DFT results

[revPBE+D3(BJ)] ZnSe(110) slab, 10.0 Å thick layer: electron affinity = 3.59 eV [lab value: electron affinity 4.12 eV ((110) face, photoemission ionisation energy minus band gap)]
[LDA] trigonal ordered In0.5Ga0.5Se [#164], isolated sheet, 2 ML: electron affinity = 4.54 eV
[PBEsol] tetragonal CaGaN(100) slab [#129], 3.5 Å thick layer: electron affinity = 2.24 eV
[HSE06+D3(BJ)] zinc-blende SnC(110) slab, film thickness: 8.9 Å, termination: H: electron affinity = 2.45 eV
[TPSS] orthorhombic TiO2(001) slab [#62], 13.5 Å thick layer: electron affinity = 3.81 eV [lab value: TiO2 (rutile, P42/mnm): electron affinity 3.9 eV (approximate)]
[PW91] orthorhombic GeSe, isolated sheet, 4 ML: electron affinity = 3.67 eV [lab value: GeSe (Pnma): electron affinity 4.27 eV (ionisation energy less the band gap)]
[rev-vdW-DF2] ScHO2 [Cmc21], sheet, 3 layers (remark: doubtful): electron affinity = 1.54 eV
[PBE] rhombohedral SnHfO3 [#148], isolated sheet, 2 ML: electron affinity = 2.32 eV
[r2SCAN+D4] monoclinic AgP2(001) slab [#14], 14.5 Å thick layer: electron affinity = 4.95 eV
[HSE06@PBE] hexagonal ordered Si0.5Ge0.5(0001) slab [#194], film thickness: 12.8 Å, termination: H: electron affinity = 3.32 eV
[LDA] Pb2SnCd2S5 [R3m], (11-20) surface, 8.0 Å film: electron affinity = 3.77 eV
[LDA] lonsdaleite Si(11-20) slab, film thickness: 5.7 Å, termination: H: electron affinity = 3.30 eV
[LDA] trigonal ZrSSe [#156], isolated sheet, 1-layer: electron affinity = 5.39 eV
[HSE06@PBE] monoclinic Ga4Te2SeS [#6], isolated sheet, 1-layer (remark: doubtful): electron affinity = 3.83 eV
[PBEsol+D3(BJ)] rhombohedral Sr2NI(11-20) slab [#166], 7.9 Å thick layer: electron affinity = 1.17 eV
[PBE] rhombohedral MgSnSTe(11-20) slab [#160], 10.1 Å thick layer: electron affinity = 3.82 eV
[r2SCAN+rVV10] tetragonal Ba3Sc2O6(101) slab [#139], 4.0 Å thick layer: electron affinity = 1.25 eV
[PBE] B1 ScN(001) slab, 9.0 Å thick layer: electron affinity = 3.18 eV
[HSE06@PBE] SnSiO4 [Cmmm], (010) surface, 12.9 Å film: electron affinity = 5.35 eV
[HSE03] rhombohedral Y2Se3 [#166], isolated sheet, 1-layer: electron affinity = 4.52 eV
[PBEsol] corundum-type In2O3(0001) slab, 7.4 Å thick layer: electron affinity = 5.19 eV [lab value: In2O3 (Ia-3): electron affinity 4.5 eV]
[HSE06@PBE] monoclinic Os2P2NCl(010) slab [#7], 5.6 Å thick layer: electron affinity = 4.62 eV
[B3LYP] TiGeO4 [Cmmm], (100) surface, 12.8 Å film: electron affinity = 5.45 eV
[HSE06] rhombohedral Al2NP(11-20) slab [#160], 8.7 Å thick layer: electron affinity = 3.97 eV
[revPBE+D3(BJ)] Ge(001) slab, film thickness: 8.5 Å, termination: H: electron affinity = 3.33 eV
[r2SCAN] tetragonal Li2TiF6(001) slab [#136], 9.1 Å thick layer: electron affinity = 3.67 eV
[HSE06] rock-salt SrO(110) slab, 7.2 Å thick layer: electron affinity = 1.22 eV [lab value: SrO (Fm-3m): electron affinity 1 eV]
[PBEsol] 3C-SiC(110) slab, film thickness: 9.2 Å, termination: H: electron affinity = 3.19 eV
[LDA] rhombohedral Bi2Te3 [#166], isolated sheet, 1-layer: electron affinity = 4.38 eV [lab value: Bi2Te3 (R-3m): electron affinity 5.2 eV]
[LDA] Cd2Zn3S4Se [R3m], (11-20) surface, 6.0 Å film: electron affinity = 4.11 eV
[PBE] rhombohedral ordered AlAs0.5Sb0.5(11-20) slab [#160], 12.6 Å thick layer: electron affinity = 4.27 eV
[PBEsol] Sr2ZrTiO6 [I4/m], (100) surface, 8.4 Å film: electron affinity = 3.14 eV